Computed values

Ta2Mo3 (space group R-3m) was studied in PBEsol, where its atomic volume equals 16 Å³ per atom. zinc-blende Sn0.5Ge0.5 (+1.5% biaxial strain in the (001) plane) was studied in PBEsol, where its bulk modulus K equals 49 GPa. zinc-blende CdTe (at 2 GPa) was studied in PBEsol, where its electron band mass equals 0.06 m_e. In experiments on CdTe (zincblende, F-43m) at ambient pressure, the electron mass is 0.1 m_e (300 K). Within LDA, B1 CaS is found to have an atomic volume of 22 Å³ per atom. In the lab, CaS (Fm-3m) shows a volume of 23.03 Å³/atom (diffraction). Within PET-MAD-S 1.6 (machine-learned potential), zinc-blende CdS (space group F-43m) (-3.6% biaxial strain in the (001) plane) is found to have an atomic volume of 25 Å³ per atom. Measurements on unstrained CdS (F-43m) find a volume of 24.81 Å³/atom (diffraction). Within r2SCAN, LiI (space group Fm-3m) is found to have a theoretical energy gap of 5.1 eV. When it is measured, the band gap is 6.1 eV (NaCl structure). Within r2SCAN, hexagonal TaB2 is found to have an atomic volume of 9 Å³ per atom. Experiment gives it a volume of 8.90 Å³/atom (diffraction). SbAl (space group I41/amd) was studied in PBEsol, where its near-Fermi-level density of states (DOS, window half-width ≈ 0.2 eV) equals 0.521 states/eV per atom and its mean carrier speed at the Fermi energy equals 10.70 10⁵ m/s. Within PBEsol, PbFCl-type LaSF (remark: without LO-TO splitting) is found to have a highest optical phonon frequency at Γ of 335 cm⁻¹. W2Ta (space group I4/mmm) was studied in LDA (remark: doubtful: it includes the strain energy of another functional's geometry), where its formation energy per atom equals -0.1 eV/atom. Within PBEsol, chalcopyrite GaCuSe2 is found to have a bulk modulus K of 71 GPa. Experiment gives it a bulk modulus of 71 GPa (chalcopyrite). Within r2SCAN, W2TiN3 (space group P-6m2) is found to have a room-temperature resistivity of 42 micro-ohm cm. WB (space group P-6m2) was studied in PBEsol (remark: without LO-TO splitting), where its highest optical phonon frequency at Γ equals 627 cm⁻¹. rock-salt ScN was studied in SevenNet-l3i5 (machine-learned potential), where its atomic volume equals 11 Å³ per atom. When it is measured, the volume is 11.46 Å³/atom (diffraction). Al (space group Fm-3m) (-2% uniaxial strain along [001]) was studied in r2SCAN, where its ρ0λ within the basal plane equals 5.207 10⁻¹⁶ Ω m², its ρλ along the c-axis equals 5.476 10⁻¹⁶ Ω m² and its stress along the uniaxial loading direction (positive for tension) equals -2.535 GPa. SrPb3Te4 (space group Pm-3m) was studied in PBEsol, where its bulk modulus K equals 42 GPa. Within PBEsol, ordered MoGe0.5Si1.5 (space group P4mm) is found to have a bulk modulus K of 208 GPa. NiAs-type SnIr (+1.6% biaxial strain in the (0001) plane, other dimensions held) was studied in r2SCAN, where its near-Fermi-level density of states (DOS, window half-width ≈ 0.2 eV) equals 0.395 states/eV per atom, its mean carrier speed at the Fermi energy equals 7.980 10⁵ m/s, its orientationally averaged unscreened plasma frequency equals 6.284 eV, its basal-plane Drude plasma energy ħω_p equals 6.781 eV, its free-carrier plasma energy in the c direction equals 5.146 eV and its (ρλ)_avg over directions equals 11.28 10⁻¹⁶ Ω m². Within PBE, fcc Cu (at 16 GPa) is found to have a near-Fermi-level density of states (DOS, window half-width ≈ 0.2 eV) of 0.287 states/eV per atom, a mean carrier speed at the Fermi energy of 11.18 10⁵ m/s, an orientationally averaged unscreened plasma frequency of 9.305 eV and a (ρλ)_avg over directions of 6.379 10⁻¹⁶ Ω m². As measured, Cu (Fm-3m) at ambient pressure has a plasma energy of 8.8 eV (by fitting optical data). Within PBE, fluorite-type Sn2Pt is found to have a formation energy per atom of -0.4 eV/atom. Sc2AlN3 (space group I4/mmm) was studied in PBEsol, where its bulk modulus K equals 218 GPa. Cu2InSb (space group P-6m2) was studied in LDA (VWN), where its near-Fermi-level density of states (DOS, window half-width ≈ 0.2 eV) equals 0.302 states/eV per atom and its mean carrier speed at the Fermi energy equals 10.07 10⁵ m/s. Within PBEsol, AuCu3-type Ga3Sc is found to have a bulk modulus K of 84 GPa. Within PBEsol, NaAg2 (space group Fd-3m) is found to have a room-temperature resistivity of 5 micro-ohm cm.